Calculated properties

[r2SCAN+rVV10] LiBa2ScSi2 (P-4m2): formation enthalpy = -0.55 eV/atom
[HSE06] BiInTeO6 (P-31c): calculated minimum vertical gap between the valence and conduction bands = 3.68 eV, calculated band-gap energy (incl. SOC) = 2.93 eV
[PBEsol] triclinic H2Mg2O12RhSb3 (P-1, no. 2): mean atomic volume = 11.9 A^3/atom
[r2SCAN] monoclinic neodymium orthotantalate (NdTaO4) (P2_1/c, no. 14): density ρ = 7.76 g/cc, decomposition energy ΔEd (compound minus competing phases) = 128 meV per atom
[r2SCAN+rVV10] monoclinic AgKLa2Te4 (P2_1/c, no. 14): mean atomic volume = 35.9 A^3/atom
[r2SCAN] TcSi15N31F (R3): formation enthalpy = -0.55 eV/atom
[r2SCAN+rVV10] trigonal O4Y3 (P-3m1, no. 164): formation enthalpy = -3.52 eV/atom
[r2SCAN] cubic O13Si3Sr4Zn3 (P-43n, no. 218), (111) facet: surface formation energy = 0.85 J m-2
[r2SCAN] orthorhombic AgBiY5Zn (Fmmm, no. 69), neutral Bi vacancy: net moment change per monovacancy (ΔM_vac) = 0.00 Bohr magnetons
[r2SCAN] Ta4Ni3IrPt4 (Pm): compression modulus = 251 GPa
[r2SCAN] Ba7LaZn4W4O24 (P-43m) (remark: the magnetic order is undecided): total magnetic moment per atom = 0.02 μ_B/atom
[r2SCAN] Y5Sn3 (P63/mcm), (10-12) surface: surface formation energy = 1.05 J m-2
[r2SCAN] Zr3Ti6SbO20 (P1): mean atomic volume = 10.8 A^3/atom
[r2SCAN] tetragonal InLi2Mg12S16Sc (P4/mmm, no. 123): density ρ = 2.86 g/cc, cohesive energy of the solid = 4.06 eV/atom
[r2SCAN] tetragonal CuGeLaN (P4/nmm, no. 129): formation enthalpy = -0.86 eV/atom
[HSE06] triclinic HgF2·H2O (P-1, no. 2): calculated minimum vertical gap between the valence and conduction bands = 3.64 eV, calculated band-gap energy (incl. SOC) = 3.54 eV
[r2SCAN] cubic Hf4Pd7Zn4 (P-43m, no. 215): compression modulus = 151 GPa
[r2SCAN] C3GaTi4 MAX phase, dilute limit of Cu doping: dissolution energy of copper = 1.00 eV, ΔH_sol(Cu) at saturation = 1.00 eV, misfit volume of Cu = -0.6 Å3, change in heat of solution ΔH_sol on going from the elemental reference to saturation = 0.00 eV
[r2SCAN] rhombohedral N2WZn (R3m, no. 160): elastic shear modulus = 125 GPa, elastic modulus = 326 GPa
[HSE06] orthorhombic CsO5PdRbTe (Pmmn, no. 59): calculated minimum vertical gap between the valence and conduction bands = 3.49 eV
[r2SCAN+rVV10] tetragonal elemental tin (Sn) (I4/mmm, no. 139): mean atomic volume = 30.3 A^3/atom [observed: Sn (I41/amd): volume 27.06 Å³/atom (298 K, diffraction)]
[r2SCAN] SrCu2GeS4 (P3121): formation enthalpy = -0.94 eV/atom
[HSE06+D3] monoclinic Cs8Cu3Li5Te8 (Pm, no. 6): calculated minimum vertical gap between the valence and conduction bands = 2.32 eV, calculated band-gap energy (incl. SOC) = 2.25 eV, density ρ = 4.79 g/cc, decomposition energy ΔEd (compound minus competing phases) = 38 meV per atom
[r2SCAN+U] monoclinic NbO5W (C2/c, no. 15): density ρ = 6.91 g/cc, decomposition energy ΔEd (compound minus competing phases) = 32 meV per atom
[r2SCAN] triclinic Mg4N4Zr (P-1, no. 2): density ρ = 3.53 g/cc, decomposition energy ΔEd (compound minus competing phases) = 115 meV per atom, cohesive energy of the solid = 4.63 eV/atom
[HSE06] Li2SiO3 (Cmc21): calculated electronic band gap = 7.17 eV
[r2SCAN+rVV10] tetragonal GaIrK4Sn9 (I4mm, no. 107) (remark: without spin-orbit coupling): calculated electronic band gap = 0.00 eV
[r2SCAN] ScTi3Sn7SbO16 (P2/m): elastic shear modulus = 22 GPa, elastic modulus = 59 GPa
[r2SCAN] orthorhombic dimanganese phosphide (Mn2P) (Pnma, no. 62), (001) facet: E_vac − EF = 4.21 eV
[r2SCANh] monoclinic O48Pb16PdTi12Zr3 (Pm, no. 6): calculated band-gap energy (incl. SOC) = 2.73 eV, density ρ = 7.77 g/cc, decomposition energy ΔEd (compound minus competing phases) = 40 meV per atom
[r2SCAN] orthorhombic Mn5Pd2 (Immm, no. 71): compression modulus = 107 GPa
[r2SCAN] Lu2MgSiC (Cmcm): density ρ = 7.31 g/cc, decomposition energy ΔEd (compound minus competing phases) = 91 meV per atom, cohesive energy of the solid = 4.99 eV/atom, electronic density of states at the Fermi level N(EF) = 0.33 per eV per atom